First-principles data

According to SevenNet-l3i5 (machine-learned potential), YNiMnZn [R3m] (remark: doubtful: it relaxed to a cell whose proportions differ from the given one's by over 8%) has a K0 of 90 GPa. At the r2SCAN level, WCoPt [Imm2] shows a unit cell dimension a of 2.702 Å, a b lattice parameter of 3.702 Å, a c-axis lattice parameter of 8.181 Å, a crystal density of 17.77 g cm⁻³ and a mean NN distance of 2.610 Å. At the LAK level, β-CoGa shows a V/N of 12.0 A^3/atom. In experiments on it, the volume is 11.98 Å³/atom (diffraction). At the rev-vdW-DF2 level, Ti3Al [Fmmm] shows an electronic density of states near the Fermi level (within about 0.4 eV) of 1.108 states/eV per atom. According to PET-OMAD-S (machine-learned potential), GaBP₂ [P3m1] (+2.4% biaxial strain in the (10-10) plane) has a strain energy per atom of 12.93 meV/atom and a mean in-plane stress (negative in compression) of 5.267 GPa. According to LDA, TiMo₂Se₆ [P3m1] (-1.5% biaxial strain in the (0001) plane) has a computed E_gap of 0.00 eV. According to r2SCAN, cadmium cyanamide (CdCN₂) [R-3m] (+1.5% uniaxial strain along [11-20]) has a strain energy per atom of 0.748 meV/atom and a uniaxial stress (+ tensile, − compressive) of 1.203 GPa. At the HSE06 level, MgYScHfO₆ [R3] (-3.6% biaxial strain in the (0001) plane) shows a computed Eg (direct) of 6.421 eV. At the r2SCAN level, Al₂Se₅ [I4/m] shows an electron effective mass m* of 0.66 mₑ. According to HSE06, NaRa₂O₆I [Fm-3m] has a computed Eg (direct) of 4.316 eV, a Hill shear modulus of 45.30 GPa, a Hill-averaged Young's modulus of 114.2 GPa, a c11 of 132.3 GPa, a c12 of 52.98 GPa and a c44 of 49.52 GPa. According to PBEsol, Sr2LaNbO6 [Fm-3m] (remark: without LO-TO splitting) has a maximum zone-center phonon frequency (no LO-TO splitting) of 835 cm⁻¹. At the LDA level, Au2Si [Cmcm] (remark: doubtful: it includes the strain energy of another functional's geometry) shows a relative total energy (Fm-3m phase taken as zero) of 67.30 meV/atom.